First-principles data

Zn$_{9}$O$_{9}$HF [C2] by HSE06+D3 → volume 11.4 Å3/atom
GaAl(NH3)Se3 [P21] by rev-vdW-DF2 → volume 17.7 Å3/atom
Sn$_{2}$Ta$_{3}$Hf$_{3}$C$_{4}$ [P$\bar{3}$m1] by r2SCAN (remark: 52% if the elements aren't told apart) → percentage of total facet area from the dominant form in the equilibrium morphology 32 %
Na2LuBiTe4 [P2/c], (10-1) surface by r2SCAN+rVV10 → E$_{surf}$ 0.38 J/m2
Pt$_{4}$Ge [Cmmm] by r2SCAN → volume 16.1 Å3/atom
Nb$_{2}$N$_{3}$ [P4$_{2}$/nmc] by r2SCAN → volume 10.3 Å3/atom
La3YSi4O13 [P-1] by r2SCAN → volume 13.6 Å3/atom
CuCr$_{2}$O$_{8}$H$_{2}$ [P2$_{1}$/c] by r2SCAN+U+rVV10 → largest local moment 0.70 Bohr magnetons, μ$_{0M}$ 0.00 T, energetic preference for ferromagnetism over the lowest-lying alternative ordering -7 meV per magnetic atom
La13Nd6O28 [P-3m1] by r2SCAN → percentage of total facet area from the dominant form in the equilibrium morphology 53 %, elongation of the Wulff polyhedron 1
TiTl$_{2}$O$_{3}$ [Pnma] by r2SCAN → volume 19.4 Å3/atom
Y2Ni2O7 [Fd-3m], ion: Cu, by: interstitial, directions: 1 by r2SCAN (on a learned potential's structures, which DFT didn't relax again where its forces were small, with any size correction from that potential's own relaxations) → lowest energy barrier for long-range migration of interstitial Cu 2.89 eV
V$_{2}$NbS$_{4}$ [P2$_{1}$/m] by HSE06 → calculated bandgap 0.00 eV
TlSbSi$_{2}$Se$_{6}$ [P$\bar{1}$] by HSE06 → calculated direct band gap 2.59 eV, calculated E$_{g}$ (with SOC) 2.47 eV
RhPt$_{7}$O$_{15}$Cl [R3], (02$\bar{2}$1) surface by r2SCAN → E$_{surf}$ 1.51 J/m2
Y3O2 [P-3m1] by r2SCAN → ΔH$_{f}$ -2.42 eV per atom
Ag2MgSiTe4 [I-42m] by G0W0 with spin-orbit coupling → calculated bandgap 1.45 eV
TiMnGe [Pnma] by r2SCAN → ΔH$_{f}$ -0.55 eV per atom
VGaI$_{3}$ [R3c] by r2SCAN+rVV10 → CB to CB+1 separation ΔE at the CBM k-point 0.19 eV, closest approach in energy of the top valence band to the next lower band around the VBM 0.00 eV, smallest principal effective mass of holes 6.16 m_e, effective hole mass m$_{h}$* along the direction of largest mass 7.97 m_e, magnitude of the exchange splitting of the valence band edge 0.57 eV, splitting between the top two valence bands at the VBM 0.25 eV
Mo2Te3S [P-6m2] by HSE06 → calculated bandgap 0.00 eV
Ir$_{2}$Co [P$\bar{6}$m2] by r2SCAN → K$_{0}$ 312 GPa
Ag6Al5Si6BO24 [P2] by HSE06 → calculated bandgap 3.85 eV
ZnTiSb [P4/nmm] by r2SCAN → magnetic moment per atom 0.00 μB/atom
AlY$_{3}$O$_{6}$ [R$\bar{3}$], oxygen vacancy (VO) by r2SCAN, against HSE06's band edges → depth of the V_O donor level below the conduction band edge 2.08 eV, defect acceptor level above the valence band edge 5.72 eV
KBa3Sn2TaO10 [P4/mmm] by r2SCAN → K$_{0}$ 125 GPa
AlBe$_{4}$Co$_{5}$ [P4/mmm] by r2SCAN → largest local moment 1.09 Bohr magnetons, μ$_{0M}$ 0.00 T, magnitude of the spin polarization at the Fermi level 0.00 %, energetic preference for ferromagnetism over the lowest-lying alternative ordering -11 meV per magnetic atom
Na$_{6}$B$_{2}$O$_{7}$ [P2$_{1}$], (10$\bar{2}$) surface by r2SCAN → ionization potential (IP) 4.03 eV
PbCdPtPd [Cmcm], (131) surface by r2SCAN → E$_{surf}$ 0.87 J/m2
Hf2GeSi3 [Amm2] by r2SCAN → volume 16.6 Å3/atom
Zr2O2SeS [P21] by r2SCAN+rVV10 → mass density 5.63 g/cm³, energy relative to competing phases 12 meV atom⁻¹, atomisation energy per atom 6.66 eV per atom
Pd6B [Pmn21] by r2SCAN → elastic shear modulus 50 GPa, Young's modulus 137 GPa
MnB4 [Pnnm] by r2SCAN → volume 7.2 Å3/atom [lab value: MnB4 (C2/m): volume 7.33 Å³/atom (diffraction)]
ZnCr2O4 [Fd-3m] by r2SCAN → K$_{0}$ 200 GPa [lab value: bulk modulus 183.1 GPa (spinel)]